DFT results

Calculations on orthorhombic Pt₅Mg (space group Cmmm) (+0.75% uniaxial strain along [100]) with r2SCAN+SOC yield a DOS near EF (about ±0.2 eV) of 0.757 states/eV per atom.

With PBEsol+SOC, we obtain for rhombohedral FeLaO₃ (space group R-3c) (at 5 GPa) a DOS near EF (about ±0.2 eV) of 0.623 states/eV per atom, a largest on-site spin moment of 2.861 μ_B and a largest single-atom μ_orb (magnitude) of 0.064 μ_B. In the lab, FeLaO3 (orthorhombic perovskite, Pnma) at ambient pressure shows an ordered moment of 4.6 μB (for Fe).

With WC, we obtain for L12 Al₃Ti (space group Pm-3m) a DOS near EF (about ±0.2 eV) of 0.600 states/eV per atom and a mean Fermi speed of 5.044 10⁵ m/s.

With mBEEF, we obtain for cubic V₂Nb (space group Fd-3m) a DOS near EF (about ±0.2 eV) of 1.397 states/eV per atom.

With GGA-PBEsol, we obtain for cubic Co₂W (space group Fd-3m) (on the lattice of TaCo2) a DOS near EF (about ±0.2 eV) of 1.696 states/eV per atom, a spin polarization P close to the Fermi level of -17.18 % and a largest on-site spin moment of 0.425 μ_B.

With r²SCAN, we obtain for D03 AlFe₃ (+2.4% biaxial strain in the (111) plane) a DOS near EF (about ±0.2 eV) of 0.777 states/eV per atom, a mean Fermi speed of 3.366 10⁵ m/s, a spin polarization P close to the Fermi level of -57.24 %, a largest on-site spin moment of 2.701 μ_B, a total energy per atom referenced to zero strain of 10.34 meV/atom and a direction-averaged in-plane stress σip (positive for tension) of 6.332 GPa. Experiment gives unstrained AlFe3 (D03, Fm-3m) an ordered moment of 1.46 μB (for Fe, Fe1 site).

Calculations on tetragonal CoSi₂ (space group I4/mcm) (at 3 GPa) with SCAN+rVV10 yield a DOS near EF (about ±0.2 eV) of 0.308 states/eV per atom.

With LDA+SOC, we obtain for BaZn2GaGe (space group I-4m2) (on the lattice of BaAu2GaGe) a DOS near EF (about ±0.2 eV) of 0.434 states/eV per atom.

With WC, we obtain for CoGe2 (space group Fm-3m) (on the lattice of CoSi2) a DOS near EF (about ±0.2 eV) of 0.389 states/eV per atom, a mean Fermi speed of 7.018 10⁵ m/s and a largest on-site spin moment of 0.000 μ_B.

Calculations on CsBiN (space group C2/m) (+2% biaxial strain in the (010) plane) with r2SCAN+SOC yield a DOS near EF (about ±0.2 eV) of 0.589 states/eV per atom, a total energy per atom referenced to zero strain of 1.597 meV/atom and a direction-averaged in-plane stress σip (positive for tension) of 0.305 GPa.

With PBEsol+SOC, we obtain for tetragonal PdZr (space group P4/nmm) a DOS near EF (about ±0.2 eV) of 0.841 states/eV per atom.

With r²SCAN, we obtain for Cu3Ag (space group I4/mmm) a DOS near EF (about ±0.2 eV) of 0.282 states/eV per atom and a mean Fermi speed of 11.51 10⁵ m/s.

Calculations on cubic Fe₅Hf (space group F-43m) (at 7.5 GPa) with DFT-LDA yield a DOS near EF (about ±0.2 eV) of 1.345 states/eV per atom, a spin polarization P close to the Fermi level of -32.35 % and a largest on-site spin moment of 2.498 μ_B.

Calculations on monoclinic ordered TaGe₀.₅Si₁.₅ (space group Cm) with PBEsol+SOC yield a DOS near EF (about ±0.2 eV) of 0.276 states/eV per atom.

With DFT-LDA, we obtain for orthorhombic CoAsS (space group Pmn2₁) (+3.6% shear strain between [010] and [001]) a DOS near EF (about ±0.2 eV) of 0.106 states/eV per atom, a total energy per atom referenced to zero strain of 8.231 meV/atom and a shear stress of 5.218 GPa.

Calculations on tetragonal TaYSb (space group P4/nmm) (on the lattice of YHfSb) with r2SCAN+SOC yield a DOS near EF (about ±0.2 eV) of 0.633 states/eV per atom.

With GGA-PBEsol, we obtain for SrTiPt2Ga (space group I-4m2) (-0.5% biaxial strain in the (001) plane) a DOS near EF (about ±0.2 eV) of 0.983 states/eV per atom, a total energy per atom referenced to zero strain of 0.305 meV/atom and a direction-averaged in-plane stress σip (positive for tension) of -0.623 GPa.

Calculations on tetragonal AgIr₂ (space group I4/mmm) with r2SCAN+SOC yield a DOS near EF (about ±0.2 eV) of 0.828 states/eV per atom and a mean Fermi speed of 3.422 10⁵ m/s.

With HSEsol, we obtain for tetragonal CrWTa₄ (space group P4/mmm) a DOS near EF (about ±0.2 eV) of 0.824 states/eV per atom.

With mBEEF, we obtain for NiCu (space group Pmma) (on the lattice of PtCu) a DOS near EF (about ±0.2 eV) of 0.727 states/eV per atom, a mean Fermi speed of 3.875 10⁵ m/s, a spin polarization P close to the Fermi level of -54.36 % and a largest on-site spin moment of 0.749 μ_B.

With AM05, we obtain for AgNiSn (space group P42/mmc) a DOS near EF (about ±0.2 eV) of 0.458 states/eV per atom.

Calculations on YPd2Ga (space group Fm-3m) with r²SCAN yield a DOS near EF (about ±0.2 eV) of 0.479 states/eV per atom, a mean Fermi speed of 6.964 10⁵ m/s, an intraband plasma frequency ωp (isotropic average) of 5.880 eV and a direction-averaged ρλ of 10.23 10⁻¹⁶ Ω m².

With GGA-PBEsol, we obtain for Ti2SiN (space group R3m) a DOS near EF (about ±0.2 eV) of 0.320 states/eV per atom, a mean Fermi speed of 5.333 10⁵ m/s, a Voigt–Reuss–Hill shear modulus of 124.3 GPa, a Young's modulus (Voigt–Reuss–Hill average) of 307.4 GPa, an elastic modulus C11 of 328.7 GPa and an elastic modulus C12 of 108.4 GPa.

Calculations on cubic SnAgTa₆ (space group Pm-3) with MS-PBEl (remark: doubtful: the average over energy may be far from the value at the Fermi level itself, and can even change the other way) yield a DOS near EF (about ±0.2 eV) of 1.391 states/eV per atom.

With LAK, we obtain for orthorhombic Mo₄W₃Ta (space group Pmmm) (+1.5% biaxial strain in the (100) plane, other dimensions held) a DOS near EF (about ±0.2 eV) of 0.461 states/eV per atom.

Calculations on orthorhombic V₂NbSi₆ (space group C222) with N12 yield a DOS near EF (about ±0.2 eV) of 0.516 states/eV per atom.

With GGA-PBEsol, we obtain for rhombohedral SnAg₅ (space group R32) (+2.4% biaxial strain in the (10-10) plane) a DOS near EF (about ±0.2 eV) of 0.257 states/eV per atom, a total energy per atom referenced to zero strain of 8.720 meV/atom and a direction-averaged in-plane stress σip (positive for tension) of 3.322 GPa.

With HSE, we obtain for trigonal Ag₂AuY₃ (space group P-3m1) a DOS near EF (about ±0.2 eV) of 0.538 states/eV per atom, a Voigt–Reuss–Hill shear modulus of 31.86 GPa, a Young's modulus (Voigt–Reuss–Hill average) of 83.63 GPa, an elastic modulus C11 of 118.6 GPa, an elastic modulus C12 of 54.93 GPa and an elastic modulus C13 of 50.33 GPa.

With r²SCAN, we obtain for TiW4 (space group R-3m) (on the lattice of TiTa4) a DOS near EF (about ±0.2 eV) of 0.596 states/eV per atom.

Calculations on tetragonal Sc₂S (space group I4/mmm) with rMS-RPBEl yield a DOS near EF (about ±0.2 eV) of 0.723 states/eV per atom.

Calculations on cubic MnCr₂Ta (space group F-43m) (+1.2% biaxial strain in the (111) plane) with HSE yield a DOS near EF (about ±0.2 eV) of 0.289 states/eV per atom, a mean Fermi speed of 3.103 10⁵ m/s, a total energy per atom referenced to zero strain of 3.518 meV/atom and a direction-averaged in-plane stress σip (positive for tension) of 4.053 GPa.

Calculations on tetragonal ZnAgHf (space group P4/nmm) with vdW-DF-cx yield a DOS near EF (about ±0.2 eV) of 0.513 states/eV per atom.